Computed values

| Compound | Space group | System | Theory | Remark | Result | lab value |
|---|---|---|---|---|---|---|
| tetragonal Ga3As2P | #119 | - | PBE | - | D_calc 4.752 g cm⁻³; avg. NN distance r_NN 2.443 Å; a 4.008 Å; c-axis length 16.96 Å; P-site bond length averaged over the 4 nearest neighbours 2.414 Å | - |
| AgIn | Pm-3m | - | PBE | - | D_calc 8.487 g cm⁻³; avg. NN distance r_NN 3.047 Å; a 3.519 Å; shortest Ag–X distance (X any atom) 3.047 Å | - |
| tetragonal BaSrPb2O6 | #123 | - | r2SCAN | - | D_calc 7.855 g cm⁻³; avg. NN distance r_NN 2.302 Å; a 4.268 Å; c-axis length 8.534 Å; Pb-site bond length averaged over the 6 nearest neighbours 2.134 Å | - |
| tetragonal MnNiCo2 | #99 | - | PBE | - | D_calc 8.898 g cm⁻³; avg. NN distance r_NN 2.464 Å; a 2.465 Å; c-axis length 14.22 Å; Ni-site bond length averaged over the 8 nearest neighbours 2.483 Å | - |
| tetragonal Pb2FeTaO6 | #123 | - | PBE | - | D_calc 9.463 g cm⁻³; avg. NN distance r_NN 2.132 Å; a 3.987 Å; c-axis length 8.247 Å; Pb-site bond length averaged over the 12 nearest neighbours 2.862 Å | - |
| orthorhombic ZrHfS4 | #65 | - | PBEsol | - | D_calc 4.935 g cm⁻³; avg. NN distance r_NN 2.500 Å; a 8.554 Å; cell length b 8.561 Å; c-axis length 3.658 Å; Zr-site bond length averaged over the 6 nearest neighbours 2.536 Å | - |
| tetragonal Th3Pb2 | #127 | - | r2SCAN | - | D_calc 11.61 g cm⁻³; avg. NN distance r_NN 3.243 Å; a 8.568 Å; c-axis length 4.327 Å; mean first-shell distance at the Pb site 3.206 Å | - |
| rhombohedral Hf2ZrV2S10 | #160 | - | PBEsol | - | D_calc 5.375 g cm⁻³; avg. NN distance r_NN 2.543 Å; a 4.120 Å; c-axis length 54.88 Å; mean first-shell distance at the S site 2.813 Å | - |
| tetragonal Pb2InPO6 | #123 | - | LDA | - | D_calc 9.036 g cm⁻³; avg. NN distance r_NN 2.010 Å; a 3.993 Å; c-axis length 7.562 Å; P-site bond length averaged over the 6 nearest neighbours 1.848 Å | - |
| La3ScO6 | Cm | - | r2SCAN | - | D_calc 5.802 g cm⁻³; avg. NN distance r_NN 2.214 Å; a 13.58 Å; cell length b 3.968 Å; c-axis length 6.302 Å; conventional-cell β 110.0 degrees | - |
| L12 ZrIr3 | #221 | -0.5% (001) biaxial strain | PBE | - | D_calc 17.71 g cm⁻³; avg. NN distance r_NN 2.799 Å; shortest Ir–X distance (X in the first shell) 2.799 Å; longest center-to-vertex distance in the Ir coordination polyhedron 2.813 Å; ε_zz (z normal to the (001) plane) 0.518 % | - |
| cubic NiFe2 | #225 | - | PBE | - | D_calc 6.846 g cm⁻³; avg. NN distance r_NN 2.377 Å; a 5.488 Å; Fe-site bond length averaged over the 4 nearest neighbours 2.377 Å | - |
| cubic Ge | #206 | - | PBEsol | - | D_calc 5.786 g cm⁻³; avg. NN distance r_NN 2.453 Å; a 6.935 Å; shortest Ge–X distance (X any atom) 2.453 Å | density = 5846 kg/m³, or 5.846 g/cm³ (δ, cubic, metastable, decompressed from high pressure), a = 6.932 Å |
| trigonal CdGePCl | #156 | - | rev-vdW-DF2 | - | D_calc 4.718 g cm⁻³; avg. NN distance r_NN 2.640 Å; a 3.232 Å; c-axis length 19.57 Å; Ge-site bond length averaged over the 3 nearest neighbours 2.621 Å | - |
| alpha-MnTe | #194 | - | PBE | not the ground state | D_calc 6.608 g cm⁻³; avg. NN distance r_NN 2.856 Å; a 4.229 Å; c-axis length 5.924 Å; Mn-site bond length averaged over the 8 nearest neighbours 2.882 Å | density = 6 g/cm³ (hexagonal, 298 K), a = 4.132, c = 6.712 Å (NiAs type) |
| W2MoN3 | R32 | R32 order with 42% unlike pairs | PBEsol | - | D_calc 13.98 g cm⁻³; avg. NN distance r_NN 2.163 Å; a 4.921 Å; c-axis length 17.18 Å | - |
| trigonal HfMo2ReS8 | #156 | - | PBE+D3(BJ) | - | D_calc 6.178 g cm⁻³; avg. NN distance r_NN 2.433 Å; a 3.256 Å; c-axis length 23.80 Å; Hf-site bond length averaged over the 6 nearest neighbours 2.496 Å | - |
| HfVO4 | P4/mmm | - | PBEsol | - | D_calc 8.419 g cm⁻³; avg. NN distance r_NN 2.090 Å; a 3.453 Å; c-axis length 4.854 Å; V-site bond length averaged over the 8 nearest neighbours 2.080 Å | - |
| tetragonal Ag3CuCo2Sn2 | #115 | - | PBEsol | - | D_calc 10.09 g cm⁻³; avg. NN distance r_NN 2.685 Å; a 4.317 Å; c-axis length 6.559 Å; Co-site bond length averaged over the 12 nearest neighbours 2.825 Å | - |
| rock-salt TaC | Fm-3m | - | PBE | - | D_calc 14.26 g cm⁻³; avg. NN distance r_NN 2.239 Å; a 4.479 Å; Ta-site bond length averaged over the 6 nearest neighbours 2.239 Å | density = 14.48 g/cm³ (fcc), a = 4.441 Å (fcc, 298 K) |
| rhombohedral AlGaN2 | #166 | - | PBEsol | - | D_calc 5.856 g cm⁻³; avg. NN distance r_NN 2.054 Å; a 2.924 Å; c-axis length 14.33 Å; Al-site bond length averaged over the 6 nearest neighbours 2.040 Å | - |
| tetragonal TaZrN2 | #123 | - | PBEsol | - | D_calc 11.28 g cm⁻³; avg. NN distance r_NN 2.227 Å; a 3.150 Å; c-axis length 4.453 Å; Zr-site bond length averaged over the 6 nearest neighbours 2.227 Å | - |
| trigonal ZrNb2N3 | #164 | - | PBE | - | D_calc 7.939 g cm⁻³; avg. NN distance r_NN 2.224 Å; a 3.160 Å; c-axis length 7.716 Å; Zr-site bond length averaged over the 6 nearest neighbours 2.264 Å | - |
| hexagonal RuGe | #194 | hexagonal wurtzite as starting point | PBE | - | D_calc 7.654 g cm⁻³; avg. NN distance r_NN 2.431 Å; a 4.210 Å; c-axis length 4.910 Å; shortest Ru–X distance (X any atom) 2.431 Å | - |